compound & space group & case & method & remark & result & experiment \\
\hline
TiSnPtS6 & R3 & - & r2SCAN+D3(BJ) & - & formation energy -0.8 eV per atom & - \\
rhombohedral S3Sn2 & R-3 & - & rev-vdW-DF2 & - & hole mass (harmonic mean over directions) 0.860 m_e & - \\
powellite (CaMoO4) & - & Ca-site Lu, x_Lu = 12.5% & optPBE-vdW & - & calculated widest gap near the Fermi level 3.200 eV; calculated gap between filled and empty levels 0.000 eV & undoped CaMoO4 (I41/a): band gap = 3.87 eV (powder, optical band gap) \\
monoclinic Al3As2GaIn2P4 & Cm & - & HSE06 hybrid DFT & - & calculated band gap 2.2 eV & - \\
Mo & - & (001) film, roughly 8 angstroms thick & HSE06 hybrid DFT & - & calculated band gap 0.0 eV & - \\
Ti3CN2 & P4/nmm & neutral C vacancy, 48-atom cell, from the pure elements & MS-B86bl & doubtful: it includes the strain energy of another functional's geometry & formation energy 1.1 eV & - \\
HfTa2N & P4/nmm & (100) surface, 6.5 Å film & r2SCAN meta-GGA & - & mean distance to the nearest neighbour 2.287 Å; distance between the film's outermost nuclei 4.990 Å; shortest distance between two atoms 1.980 Å & - \\
hexagonal AlIrTa(10-10) surface & P-62m & 6.4 Å thick film & HSE06 hybrid DFT & - & calculated band gap 0.0 eV & - \\
tetragonal Ag4Sn3Sr2Zn & P-4m2 & - & DFT (PBEsol) & - & density of states within about 0.4 eV of the Fermi level 0.447 states/eV per atom & - \\
hexagonal Ba2Ga5InSr3 & P-6m2 & neutral vacant Ga site (3-fold site), 33-atom simulation cell & HSE12s & - & density of states within about 0.4 eV of the Fermi level 0.484 states/eV per atom & - \\
tetragonal Cu3ScY2 & P4/mmm & - & r2SCAN+D3(BJ)-ATM & - & formation energy -0.2 eV per atom & - \\
monoclinic Ge2S3Sn4Te3 & Pm & neutral H interstitial, 24-atom simulation cell & HSE06 hybrid DFT & - & calculated widest gap near the Fermi level 0.453 eV; calculated gap between filled and empty levels 0.000 eV & - \\
ZnP2O4H4 & Pmma & - & HSE06+D3(BJ) & - & calculated widest gap near the Fermi level 5.790 eV; calculated gap between filled and empty levels 5.790 eV & - \\
orthorhombic NbV2W9 & Immm & - & BLYP & doubtful: the average over energy may be far from the value at the Fermi level itself, and can even change the other way & density of states within about 0.4 eV of the Fermi level 0.466 states/eV per atom & - \\
Ca8Pt5Au & I-4 & neutral Pt vacancy (site 1 of 2), 28-atom cell, from the pure elements & HSE06 hybrid DFT & doubtful: it includes the strain energy of another functional's geometry & formation energy 1.4 eV & - \\
cubic GaMnNiRh & F-43m & neutral vacant Mn site, 32-atom simulation cell & PBEsol+DMFT & - & largest lasting moment of a d shell in the paramagnet 3.758 μB; largest instantaneous moment of a d shell 3.885 μB & - \\
monoclinic O8P2ScV & C2/m & - & PBEsol0 & - & calculated gap between filled and empty levels 4.040 eV; largest spin moment on one atom 1.633 μB & - \\
monoclinic Cr2NbSe6 & C2/m & neutral B interstitial, 27-atom simulation cell & HSE06 hybrid DFT & - & net spin moment of the cell 16.25 μB; largest spin moment on one atom 3.085 μB & - \\
orthorhombic CaF6Zr & Cmme & neutral Ca on the Zr site, 32-atom simulation cell & r2SCAN meta-GGA & - & net spin moment of the cell 2 μB & - \\
monoclinic I3RbZn(001) surface & C2/m & 17.5 Å thick film & HSE06 hybrid DFT & - & ionization energy 6.6 eV & - \\
hexagonal Co3FeNi3(0001) surface & P63/m & 10.0 Å thick film & r2SCAN meta-GGA & - & magnetic moment 1.5 μB per atom & - \\
orthorhombic Co5NiPt6 & Immm & neutral vacant Pt site (next to 6 Co, 2 Ni and 4 Pt), 36-atom simulation cell & DFT (PBEsol) & - & density of states within about 0.4 eV of the Fermi level 1.248 states/eV per atom; spin polarisation near the Fermi level -52.31 %; net spin moment of the cell 35.94 μB; largest spin moment on one atom 1.911 μB & - \\
PdCd & P4/mmm & (110) surface, 10.6 Å film & r2SCAN meta-GGA & - & mean distance to the nearest neighbour 2.794 Å; distance between the film's outermost nuclei 8.833 Å; shortest distance between two atoms 2.737 Å & - \\
YNb2Pd9 & I4/mmm & - & HISS & - & density of states within about 0.4 eV of the Fermi level 0.268 states/eV per atom & - \\